Bi₂S₃O₁₂ in C2/c; evGW0@PBEsol; calculated largest energy gap near the Fermi level: 6.968 eV; calculated HOMO-LUMO gap: 6.968 eV
In₂Cs₄S₅ in P1̄; PBEsol+D3(BJ); calculated largest energy gap near the Fermi level: 2.201 eV; calculated HOMO-LUMO gap: 2.201 eV
ZnAg₂SiO₄ in I4̄, B-for-Si substitution (BSi), 1 in 4; HSE06; calculated largest energy gap near the Fermi level: 1.817 eV; calculated HOMO-LUMO gap: 0.000 eV
AlIn₄PSb₄ in Cm; r2SCAN; calculated largest energy gap near the Fermi level: 0.361 eV; calculated HOMO-LUMO gap: 0.361 eV
Lu2Si2O7 in C2/m, Ta substituting for Lu, 1 in 6; OFR2; calculated largest energy gap near the Fermi level: 3.784 eV; calculated HOMO-LUMO gap: 0.356 eV; vs measured: undoped Lu2Si2O7 (C2/m): optical gap 7.15 eV (10 K, exciton peak in synchrotron VUV luminescence excitation)
ordered CsBr₀.₆I₀.₄ in C2/m, neutral interstitial I (Iᵢ), 30-atom cell; HISS; calculated largest energy gap near the Fermi level: 2.763 eV; calculated HOMO-LUMO gap: 1.988 eV; net spin magnetisation per cell: 1 Bohr magnetons; max. atomic spin moment ms: 0.463 Bohr magnetons
Zn₅Cd₂Te₇ in R3m, Tl-for-Cd substitution (TlCd) (site 1 of 2), 1 in 6; HISS; calculated largest energy gap near the Fermi level: 0.814 eV; calculated HOMO-LUMO gap: 0.475 eV; net spin magnetisation per cell: 1 Bohr magnetons; max. atomic spin moment ms: 0.189 Bohr magnetons
anticotunnite Li₂O, Cd-for-Li substitution (CdLi) (3-fold site), 1 in 32; HSE06; calculated largest energy gap near the Fermi level: 3.614 eV; calculated HOMO-LUMO gap: 1.036 eV; net spin magnetisation per cell: 1 Bohr magnetons; max. atomic spin moment ms: 0.166 Bohr magnetons; vs measured: undoped Li2O (Fm-3m): optical gap 6.6 eV (optical absorption)